How well do first-principles methods describe Cs4Fe3F10 (Cmce)?

Néel temperature: measured: 22 K (approximate) | calculated: r2SCAN+U 13 K
Volume: measured: 19.10 Å³/atom (diffraction) | calculated: r2SCAN+U 18.95 Å³/atom